First-principles data

Task: estimate the r2SCAN result for ordered CaCuSb0.25As0.75 (space group I4mm, No. 107) (external pressure of 20 GPa).
Answer: relative volume variation -17.78 %

Task: estimate the PBEsol result for ordered K0.5Rb0.5TlO (space group Cm, No. 8).
Answer: low-frequency dielectric constant 10.3

Task: estimate the PBEsol result for Al4N3P (space group Pm, No. 6).
Answer: calculated Eg (direct) 0.459 eV

In experiments on unstrained InSe (P-6m2), the highest zone-centre phonon is 226 cm⁻¹ (Raman scattering).
Q: What does r2SCAN+D3(BJ) give for ε-indium(II) selenide (+2.25% shear, axes [1-100] and [0001]) (remark: without LO-TO splitting)?
A: The maximum zone-center phonon frequency (no LO-TO splitting) is 229 1/cm.

Experiment gives RbCl (Fm-3m) a bulk modulus of 16.2 GPa.
Task: estimate the PET-OMAD-S (machine-learned potential) result for RbCl (rubidium chloride) (space group R3m, No. 160).
Answer: bulk modulus B 16 GPa

Q: What does SevenNet-0 (machine-learned potential) give for In3S6Sc2Y (space group C2/m, No. 12) (remark: without LO-TO splitting)?
A: The maximum zone-center phonon frequency (no LO-TO splitting) is 252 1/cm.

Task: estimate the PET-OMAD-S (machine-learned potential) result for NbIr3 (space group Pm-3m) (+2% uniaxial strain along [111]).
Answer: min. optical phonon freq. at Γ (imag. as negative) 125.4 1/cm

Q: What does SevenNet-l3i5 (machine-learned potential) give for CaGa2NiPt (space group I-4m2, No. 119) (remark: doubtful: it relaxed to a cell whose proportions differ from the given one's by over 8%)?
A: The polycrystalline shear modulus in the Voigt-Reuss-Hill approximation is 15.41 GPa, the aggregate Young's modulus Y (VRH) is 43.47 GPa, the elastic constant C11 is 101.2 GPa, the elastic constant C12 is 56.94 GPa, the elastic constant C13 is 79.64 GPa and the elastic constant C33 is 115.6 GPa.